Simulation summary

Ag3TaSe2Te2 (space group Cmm2), neutral missing tellurium atom (v_{Te}), supercell size: 32 atoms / HISS / computed width of the largest electronic gap close to EF: 2.253 eV / computed highest occupied to lowest unoccupied eigenvalue gap: 2.253 eV
Sn3Ge3Se5Te (space group P3m1), neutral Sn vacancy (site 1 of 3), 36-atom cell / HSE06 hybrid DFT / computed width of the largest electronic gap close to EF: 0.303 eV / computed highest occupied to lowest unoccupied eigenvalue gap: 0.000 eV
Tl2PdBr4 (space group P4/mmm) / r²SCAN+rVV10 / computed width of the largest electronic gap close to EF: 0.944 eV / computed highest occupied to lowest unoccupied eigenvalue gap: 0.633 eV
In3GaAl2P6 (space group Cm), neutral missing phosphorus atom (v_{P}) (site 2 of 6), supercell size: 36 atoms / HSE06 hybrid DFT / computed width of the largest electronic gap close to EF: 1.180 eV / computed highest occupied to lowest unoccupied eigenvalue gap: 0.000 eV
Mg3CdZn2Se6 (space group Cm), phosphorus at the selenium position (P_{Se}) (site 2 of 6), 1-in-18 replacement / HSE06 hybrid DFT (remark: doubtful) / computed width of the largest electronic gap close to EF: 1.699 eV / computed highest occupied to lowest unoccupied eigenvalue gap: 0.562 eV
Sr3GeO (space group Imma) / HISS / computed width of the largest electronic gap close to EF: 0.859 eV / computed highest occupied to lowest unoccupied eigenvalue gap: 0.859 eV
CoCNO2H5Cl2 (space group C2/c), neutral O vacancy, 48-atom cell / r²SCANh (remark: doubtful) / computed width of the largest electronic gap close to EF: 2.678 eV / computed highest occupied to lowest unoccupied eigenvalue gap: 2.678 eV
CsPb2Cl5 (space group Immm), neutral missing cesium atom (v_{Cs}), supercell size: 32 atoms / HSE06 hybrid DFT / computed width of the largest electronic gap close to EF: 4.250 eV / computed highest occupied to lowest unoccupied eigenvalue gap: 0.000 eV [lab value: CsPb2Cl5 (I4/mcm): optical gap 4.27 eV (from a direct Tauc plot, at an unstated temperature, by optical absorption, on a thin single-crystal plate)]